DFT results

r2SCAN predicts that Cd2TiO4 in Fd-3m has an energy of formation of -2.13 eV/atom.
AFQMC on the volume (against r2SCAN) predicts that Sr2TeF2 in I4/mmm has a correction by AFQMC to the volume of -0.6 %.
r2SCAN predicts that the TaFeAs (013) surface in Pnma has a surface energy of 1.48 J/m2.
r2SCAN predicts that the Ti2VO4 (111) surface in Fdd2 has a surface energy of 1.42 J/m2.
AMSET (on r2SCAN's bands) gives Bi2CdO5 in Pbca (light: 638, lifetime: 1, gap: G0W0, bands: semilocal) a mobility of electrons in the cell of 53.4 cm²/(V s) and a mobility of holes in the cell of 2.1 cm²/(V s).
r2SCAN gives BeZnSi2P4 in I-4 a shear modulus of 67 GPa and a Young's modulus of 164 GPa.
r2SCAN predicts that HfVGe in I4/mmm has a bulk modulus of 142 GPa.
AFQMC on cohesion (against r2SCAN) gives elpasolite Rb2NaGaF6 a correction by AFQMC to the cohesive energy of 0.02 eV per atom.
AFQMC on cohesion (with the RPA's size correction) gives calcite-type scandium orthoborate in R-3c a cohesive energy by AFQMC of 6.97 eV per atom and a share of the cohesive energy that comes from correlation of 27 %.
r2SCAN predicts that CrFeAs in P-62m has a net moment of 0.38 μB/atom.
r2SCAN predicts that Ti2InN in P63/mmc has an energy of formation of -1.21 eV/atom.
r2SCAN gives the (001) surface of Ca4Ni3C5 in C2/m (no spin) a work function of 1.69 eV.
G0W0 with spin-orbit coupling gives orthorhombic distrontium silicide in Pnma a calculated band gap of 0.91 eV.
r2SCAN+rVV10 predicts that Li2Zn(CO3)2 in R-3 has a bulk modulus of 72 GPa.
r2SCAN gives kyawthuite (BiSbO4) in C2/c an energy of formation of -1.52 eV/atom.
r2SCAN+U predicts that LiNbO3-type FeInO3 in R3c has a volume of 11.3 Å³/atom. In experiments on FeInO3 (P63/mmc), the volume is 11.67 Å³/atom (296 K, diffraction).
HSE06 predicts that calcite-type aluminium orthoborate has a calculated band gap of 7.95 eV.
r2SCAN predicts that the V8Ga (2-1-13) surface in R-3 has a surface energy of 2.33 J/m2.
HSE06 predicts that BaHo2Te4 in Pnma (remark: 4f levels left out) has a calculated least direct gap of 1.34 eV and a calculated band gap with spin-orbit coupling of 1.11 eV.
r2SCAN predicts that CuAsS in Pbcn has a bulk modulus of 76 GPa.
r2SCAN gives TaFeP in Pnma a net moment of 0.00 μB/atom.
r2SCAN predicts that Mn2ZnGa in I4/mmm has a net moment of 0.00 μB/atom.
r2SCAN+rVV10 gives the Al2SiS (102) surface in I-42d a surface energy of 1.00 J/m2.
HSE06 predicts that KMgBO3 in P213 has a calculated band gap of 6.23 eV.